r²SCAN predicts that Cd₂SeS [#26] has an E_f of -0.78 eV atom⁻¹.
r²SCAN gives Y₂Mn₃Fe [#166] a shear elastic modulus of 35 GPa and an E of 89 GPa.
r²SCAN predicts that CaScAsF2 [P63mc] has a D_calc of 3.86 g/cc, an energy above the lowest-energy combination of other phases of 238 meV atom⁻¹ and an E_coh of 5.09 eV atom⁻¹.
HSE06 predicts that CrTiNbO6 [P312] has a calculated direct band gap of 3.33 eV.
r2SCAN+rVV10 predicts that MgZnSe₂ [#160] has an E_f of -1.13 eV atom⁻¹.
r2SCAN+U predicts that Cu₅(AsO₄)₃ [#15] has a shear elastic modulus of 37 GPa and an E of 98 GPa.
r2SCAN+U, with independent particles predicts that AgCuO2 [C2/m] has a k (film, λ = 365 nm) of 1.55 and a film n at 365 nm of 1.42.
r2SCAN+rVV10 gives LuCuZn₂Te₄ [#160] an E_f of -0.73 eV atom⁻¹.
HSE06+D3 predicts that TeO2 [Pbcn] has an E_f of -0.96 eV atom⁻¹. In the lab, TeO2 (P41212) shows a formation enthalpy of -322.6 kJ/mol (298 K).
r²SCAN gives Mn₂FeAg₂ [#129] a lowest plasma frequency ω_p along any direction of 1.45 eV, a largest principal value of the plasma frequency tensor of 4.45 eV, a plasma frequency along the a axis of 4.45 eV, a b-axis plasma frequency of 4.45 eV, an intraband plasma frequency for c-axis polarisation of 1.45 eV and an rms electron velocity at the Fermi level of 4.20 10⁵ m/s.
PBEsol gives a (212)-oriented ScTiRu₂ surface [#123] a workfunction of 3.81 eV.
G0W0 from r2SCAN gives Mg₃VO₄ [#221] (start: r²SCAN) a QP gap E_g from r2SCAN-based G0W0 of 2.97 eV, a smallest direct QP gap between same-spin bands from single-shot GW on r2SCAN of 3.47 eV, a CBM spin splitting (G0W0, r²SCAN starting point) of 0.00 eV and a VBM spin splitting from G0W0 with an r2SCAN starting point of 0.00 eV.
r²SCAN gives ScV2MoC3H [R3m] a net magnetization of 0.00 Bohr magnetons per atom.
phonons at Γ and the response to a field (r2SCAN+rVV10) predicts that Sc2OSe2 [C2/m] (temperature: 300, carriers: electrons, doping: 19) has a DC dielectric constant specified in the AMSET settings of 19.5 and an effective polar-optical-phonon (POP) energy of 43 meV.
a learned potential, harmonic, on a structure that the potential relaxed and DFT didn't gives Gd2O3 [C2/m] a wavenumber of the lowest-lying q = 0 optical phonon computed with an ML potential (negative for an unstable mode) of 52 cm^-1, an ω_max(Γ) (MLIP, no LO-TO splitting) of 593 cm^-1, a lowest phonon frequency at cell-doubling wavevectors from a machine-learning potential (negative if imaginary) of 27 cm^-1, a most negative phonon frequency (MLIP, 0 if no imaginary modes) of -17 cm^-1 and a highest phonon wavenumber calculated with a machine-learning force field of 593 cm^-1. Measurements on Gd2O3 (Ia-3) find a highest zone-centre phonon of 569 cm⁻¹ (powder, Raman).
r2SCAN+U gives magnesium cobaltite [#227] a V/N of 9.4 Å3/atom.
r2SCAN+rVV10 gives Nb₃TeIBr₃Cl₃ [#164] a D_calc of 4.97 g/cc, an energy above the lowest-energy combination of other phases of -6 meV atom⁻¹ and an E_coh of 4.20 eV atom⁻¹.
rev-vdW-DF2 predicts that GeSiBr [#194] has a V/N of 26.0 Å3/atom.
phonons alone in r2SCAN, at 300 K gives Cu₃Ga [#221] (spin-orbit: if heavy) an intrinsic (phonon-limited) resistivity ρ at room temperature of 4.43 μΩ·cm and an electron λ_mfp (300 K, r2SCAN, any SOC correction applied) of 17.0 nm.
r2SCAN+rVV10 gives zinc-blende SnSi (temperature: 300) a lattice thermal conductivity along the c axis at room temperature (BTE, r2SCAN) of 79.50 W/(m·K) and a gain in phonon thermal conductivity at room temperature on removing isotope scattering (r2SCAN with a dispersion correction) of 26.8 %.
HSE06 gives In4AsP3 [Amm2] a calculated direct band gap of 1.11 eV.
r²SCAN predicts that BaRu₂O₄ [#59] has a B_0 of 122 GPa.
a Pourbaix diagram (r2SCAN, with tabulated energies of ions and oxides) gives Li₂Cu₅Zn₅ [#156] (pH: 7) a Pourbaix decomposition energy at pH 7 and 1.23 V of 2.61 eV atom⁻¹, a fraction of non-O, non-H atoms dissolved or released as gas at pH 7 and 1.23 V of 58 % and a V(O-containing solid products)/V(parent) at pH 7, E = 1.23 V of 0.7.
r2SCAN+rVV10 gives BaHfTe3 [Pnma] a B_0 of 39 GPa.
r²SCAN gives a (213)-oriented PdZn₃ surface [#139] a workfunction of 4.43 eV.
r2SCAN+rVV10 gives RbK₂CoV₂O₈ [#164] (spin-paired calculation) an E_f of -2.30 eV atom⁻¹.
Boltzmann equation in PET-MAD, on a structure that the potential relaxed and DFT didn't gives PbGa₂Te₄ [#79] (temperature: 300) an average κ_L at room temperature (MLIP, BTE) of 1.07 W/(m·K), a largest eigenvalue of the κ_l tensor at room temperature (MLIP + BTE) of 1.61 W/(m·K), a lattice thermal conductivity along the least conductive direction at room temperature (BTE, machine-learned potential) of 0.81 W/(m·K), a ratio of κ_L along the most conductive direction to that along the least conductive at room temperature (Boltzmann transport, ML interatomic potential) of 2.00, an isotopically pure mean κ_L at room temperature (MLIP, BTE) of 1.09 W/(m·K) and an average fractional linewidth Γ/ω at room temperature from the phonon BTE with an ML potential of 2.67 %.
HSE06 gives BaPbZrPoO₆ [#15] a net magnetization of 0.00 Bohr magnetons per atom.
Boltzmann equation in r2SCAN, with Cu's mass set to 107.9 predicts that stannite Cu₂ZnSiTe₄ [#121] (temperature: 300, mass of: Cu, mass: 107.9) has a coherence fraction κ_C/(κ_P + κ_C) at room temperature from r2SCAN BTE calculations with one element's mass modified of 1.28 %, a r2SCAN BTE 4ph share of heat-carrying phonon scattering at room temperature with mass substitution on one element of 11.4 %, a κ-weighted median phonon MFP at room temperature with mass substitution on one element (Boltzmann transport, r2SCAN meta-GGA) of 158.3 nm, a BTE-calculated LTC along the a axis at room temperature using r2SCAN with one element assigned a different mass of 6.21 W/(m·K), a phonon thermal conductivity along the b axis at room temperature from r²SCAN Boltzmann transport calculations with the mass of one atomic species modified of 6.21 W/(m·K) and a κ_ph ∥ c (300 K, phonon BTE, DFT-r2SCAN, modified mass for one element) of 4.75 W/(m·K).
r²SCAN predicts that CuCoTe2 [P-3m1] has an E_f of -0.02 eV atom⁻¹.
r²SCAN gives CaY3O2N2 [C2/m] a V/N of 14.2 Å3/atom.
r2SCAN+rVV10 gives Na₂SbBr₅ [#2] a calculated energy band gap of 2.00 eV.